First-principles data

| Formula | Space group | Case | Method | Remark | Result | observed |
|---|---|---|---|---|---|---|
| HfZrAu2Ge4 | P4mm | - | AM05 | - | mean density of states in a window of roughly ±0.4 eV centred on E_F 0.434 states/eV per atom | - |
| (100) CoIn2 surface | Fddd | d_slab = 6.4 Å | r²SCAN | - | specific surface energy 0.7 J/m2 | - |
| CrPt9Cu2 | P4/mmm | neutral Pt vacancy (VPt) (site 1 of 4), 48-atom simulation cell | PBEsol | - | mean outward relaxation of the nearest neighbours around the defect -0.071 Å; maximum atomic displacement in the host lattice 0.091 Å | - |
| BaHfAs2 | R-3m | - | PBEsol | - | Debye temperature from elastic wave velocities 258.8 K | - |
| Cu4I3Cl | P-43m | neutral Cl vacancy (VCl), 32-site supercell, all Δμ = 0 relative to the elemental phases | r²SCAN | doubtful | formation energy E_f 2.8 eV | - |
| SnPt3S8 | - | neutral S vacancy (VS) (site 2 of 4) in a sheet, 36-atom simulation cell | HSE03+SOC | - | calculated widest band gap in the vicinity of the Fermi level 1.049 eV; calculated gap between the highest occupied and lowest unoccupied levels 1.049 eV | - |
| TlSe-type TlInTe2 | I4/mcm | (101) surface, 10.8 Å film | rev-vdW-DF2 | - | calculated band gap E_g 0.6 eV | bulk TlInTe2 (I4/mcm): band gap = 0.86 eV (indirect) |
| SrTlSCl | R3m | N atom occupying a S lattice site (NS), 1/7 substitution | r2SCAN+rVV10 | - | net spin magnetization integrated over the cell 1 μ_B | - |
| BeZn3S2Se2 | Cmm2 | neutral Zn vacancy (VZn) (site 2 of 2), 32-site supercell, all Δμ = 0 relative to the elemental phases | vdW-DF2 | - | formation energy E_f 3.3 eV | - |
| SiSn | Pm | As atom occupying a Sn lattice site (AsSn) (site 3 of 6), 1/12 substitution | LDA | - | calculated gap between the highest occupied and lowest unoccupied levels 0.000 eV | - |
| Ba2Au2Sn | C2/m | - | r2SCAN+rVV10 | - | calculated band gap E_g 0.0 eV | - |
| Hf5S8Se2 | P3m1 | N substituting for S (site 6 of 8), 1 in 24 | HSE06+D3(BJ) | doubtful | calculated widest band gap in the vicinity of the Fermi level 0.811 eV | undoped HfS1.6Se0.4 (alloy, P-3m1): band gap = 1.73 eV (300 K, optical absorption edge) |
| FePt4Pd | - | thin film exposing the (101) face, thickness ~11 Å, Ni replacing the outermost Pt atoms | HSE06 | - | mean density of states in a window of roughly ±0.2 eV centred on E_F 0.381 states/eV per atom; spin polarization around the Fermi energy -31.83 %; highest spin moment of any atom 3.553 μ_B | - |
| YbSi3 | I4/mmm | neutral interstitial B atom (B_i), 64-atom simulation cell | HSE06 | - | mean density of states in a window of roughly ±0.4 eV centred on E_F 0.308 states/eV per atom | - |
| (11-20) BaPdZnAl surface | R3m | d_slab = 6.5 Å | HSE06 | - | calculated band gap E_g 0.0 eV | - |
| YSc2Hf3C3N3 | Cm | - | TM | doubtful: it includes the strain energy of another functional's geometry | mixing enthalpy with respect to C2/m YSc2Hf3N6 and C2/m YSc2Hf3C6 -101.6 meV per atom | - |